Calculated properties

MACE-MPA-0 (machine-learned potential) gives AlSb in F-43m (+3% biaxial strain in the (111) plane) a cell volume per atom of 31.2 A^3/atom. As measured, unstrained AlSb (F-43m) has a volume of 28.86 Å³/atom (diffraction).
PBE gives orthorhombic Pb₂ZrTiO₆ in Pmm2 a cell volume per atom of 14.4 A^3/atom.
r²SCAN predicts that trigonal HfTi₂W₃N₆ in P3m1 ((0001) in-plane biaxial strain of +2%, no out-of-plane cell relaxation) has a mean density of states in a window of roughly ±0.4 eV centred on EF of 0.386 states/eV per atom, a ΔE vs. the undeformed cell of 17.42 meV per atom and a mean biaxial stress (tension positive) of 13.46 GPa.
r²SCAN predicts that monoclinic TaNb₅C₃N₃ in Cm (remark: doubtful: it includes the strain energy of another functional's geometry) has a formation energy from the elements of -0.92 eV/atom.
GW (G₀W₀@PBEsol) gives trigonal PbSiC₂ in P3m1 a calculated Eg of 1.34 eV.
PET-OMAD-S (machine-learned potential) predicts that monoclinic HfGeSi₂O₈ in Pm (-1.5% isotropic strain within the (010) plane) has a cell volume per atom of 9.1 A^3/atom.
r2SCAN+rVV10 predicts that trigonal H₂NiO₂ in P3̄m1 has a net magnetization of 0.40 μ_B/atom.
MACE-MPA-0 (machine-learned potential) gives hexagonal Zn₄Ga₂O₇ in P6₃/mmc (remark: without LO-TO splitting) a highest optical phonon frequency at Γ of 609 cm⁻¹.
PBEsol gives orthorhombic HfZrO₄ in Cmmm (remark: doubtful: it includes the strain energy of another functional's geometry) a ΔE relative to P4/mmm of 7.78 meV per atom.
r²SCAN gives AlB3As4 in P-43m a volumetric mass density of 4.658 g/cm3, a mean nearest-neighbor separation of 2.163 Å, a lattice parameter a of 5.040 Å and an average As-site bond length (4 nearest neighbors) of 2.185 Å.
PBE0@PBE predicts that Ru2Si3 in Pbcn has a calculated Eg of 1.72 eV. Experiment gives it a band gap of 1.1 eV (300 K).
LDA (VWN) gives trigonal ZrTe₂ in P3̄m1 a mean density of states in a window of roughly ±0.2 eV centred on EF of 0.344 states/eV per atom and a ⟨vF⟩ of 5.352 10⁵ m/s.
PBE predicts that AlTaO4 in P2/c has a cell volume per atom of 10.3 A^3/atom. Experiment gives AlTaO4 (C2/m) a volume of 11.73 Å³/atom (diffraction).
r2SCAN+D3(BJ) gives trigonal In₄Ga₄SSe₇ in P3m1 (-1.5% isotropic strain within the (0001) plane) a calculated Eg^dir of 1.246 eV.
PET-OMAD-S (machine-learned potential) gives Zn6S5Te in Cm (-1% uniaxial strain along [100]) a ΔE vs. the undeformed cell of 0.548 meV per atom and a uniaxial stress σ (positive in tension) of -0.817 GPa.
MACE-MPA-0 (machine-learned potential) predicts that Hf2TiWO8 in Pmmm (+0.8% uniaxial strain along [100]) has a ΔE vs. the undeformed cell of 0.657 meV per atom and a uniaxial stress σ (positive in tension) of 2.145 GPa.